First-principles data

We ran r2SCAN meta-GGA on the (11-20) surface of Ag3Al (R3) and found that its surface energy γ is 1.12 J m⁻².
We ran HSEsol on ZnGaPS (R3m) and found that its theoretical band gap is 2.68 eV.
When ZrNbHgC (P63mc) is calculated with r2SCAN meta-GGA, the shear modulus is 75 GPa and the Young's modulus E is 193 GPa.
When orthorhombic O₄SnW is calculated with r2SCAN+rVV10, the formation energy from the elements is -2.07 eV atom⁻¹. Experiment gives O4SnW (phase not stated) a formation enthalpy of -1163 kJ/mol (298 K).
We ran r2SCAN meta-GGA on Pb₂PtO₆ (lead platinum oxide) (Pnnm, orthorhombic) and found that its shear modulus is 47 GPa and its Young's modulus E is 123 GPa.
When Ba2TeO5 (C2/c) is calculated with r2SCAN+rVV10, harmonic, the lowest wavenumber of the cell-doubling phonons calculated with r2SCAN (negative if imaginary) is -18 cm-1, the maximum Γ-point phonon frequency ω_max (r²SCAN, no non-analytic term correction) is 712 cm-1, the lowest optical phonon frequency ω_opt(Γ) in r2SCAN (< 0 if imaginary) is 37 cm-1, the upper limit of the r2SCAN phonon spectrum is 747 cm-1 and the r2SCAN imaginary soft-mode frequency (most negative value, 0 if none) is -18 cm-1.
We ran r2SCANh on MnIn2F6 (P-1) (remark: the magnetic order is undecided) and found that its net spin moment is 0.00 μB/atom.
We ran r2SCAN+rVV10 on intermetallic Nb₂W₃ (I4/mmm, tetragonal) and found that its shear modulus is 103 GPa and its Young's modulus E is 272 GPa.
We ran r2SCAN with independent particles and HSE06's gap, where absorption reaches 1 per μm on Ba₂F₆OTi (Cc, monoclinic) (gap: own, wavelength: 589, thickness: 500) and found that its photon energy at α = 1 × 10⁴ cm⁻¹ is 6.09 eV.
We ran HSE06 hybrid DFT on CeHf₃O₈ (cerium hafnium oxide) (P1̄, triclinic) and found that its theoretical band gap is 4.06 eV.
When CdGaSSb (Pmn2₁, orthorhombic) (temperature: 600, bands: hse06, carriers: holes, doping: 19) is calculated with perturbation theory (r2SCAN), the high-frequency dielectric constant ε_∞ used in the AMSET calculation is 9.2.
When La₂GaP (lanthanum gallium phosphide) (Cmcm, orthorhombic) is calculated with r2SCAN meta-GGA (remark: without scattering by electrons; metallic, and in good metals electrons carry most of the heat; the lattice part leaves out scattering by electrons, so may be too high), the electronic part of the thermal conductivity at 300 K derived from the electrical resistivity via the W–F law is 8.30 W/(m K), the lattice thermal conductivity along the a axis at 300 K from the Boltzmann transport equation with r2SCAN is 4.75 W/(m K), the phonon thermal conductivity along b at 300 K from r²SCAN Boltzmann transport calculations is 2.33 W/(m K), the κ_L along c at 300 K (r2SCAN-BTE) is 5.58 W/(m K), the Tr(κ_L)/3 of the isotopically pure material at 300 K (BTE, r2SCAN functional) is 4.23 W/(m K) and the largest principal value of the r2SCAN BTE lattice thermal conductivity tensor at 300 K is 5.58 W/(m K).
When intermetallic BaAgZn (P6̄m2, hexagonal) is calculated with r2SCAN meta-GGA, the bulk resistivity at room temperature is 24.2 μΩ cm.
When intermetallic Y₃Pd₅ (Cmcm, orthorhombic) is calculated with r2SCAN meta-GGA, the theoretical density is 8.43 g/cc, the energy above the convex hull of competing phases is -12 meV atom⁻¹, the cohesive energy (E_coh) is 5.04 eV atom⁻¹ and the density of states at the Fermi level is 0.35 per eV per atom.
When CuInSiS4 (I-4) is calculated with AMSET without the carriers' screening of phonons (r2SCAN's bands fitted to HSE06's, with spin-orbit coupling), the relative contribution of polar optical phonons to hole scattering in the pure crystal at 600 K is 94 %, the p-type power factor anisotropy at 600 K (AMSET, best-axis peak over worst-axis value at the same doping) is 1.4, the peak thermoelectric power factor (PF) for holes along the most favorable axis calculated with AMSET at 600 K is 10.1 μW/(cm K²), the σ (p = 10¹⁹ cm⁻³, 600 K, AMSET) is 4 S/cm and the hole mobility at p = 10¹⁹ cm⁻³ and 600 K (AMSET) is 3 cm²/Vs.
We ran r2SCAN meta-GGA on zircon-type HfO₄Si and found that its lattice thermal conductivity along the a axis at 300 K from the Boltzmann transport equation with r2SCAN is 19.33 W/(m K), its phonon thermal conductivity along b at 300 K from r²SCAN Boltzmann transport calculations is 19.33 W/(m K), its κ_L along c at 300 K (r2SCAN-BTE) is 22.20 W/(m K), its phonon mean free path at 50% cumulative lattice thermal conductivity at 300 K (BTE, r2SCAN) is 88.6 nm, its Tr(κ_L)/3 of the isotopically pure material at 300 K (BTE, r2SCAN functional) is 20.42 W/(m K) and its r2SCAN BTE 4ph share of heat-carrying phonon scattering at T = 300 K is 3.0 %. In experiments on it, the thermal conductivity is 13.3 W/(m K) (polycrystal, 97.6% dense, 303 K, laser flash and hot disk).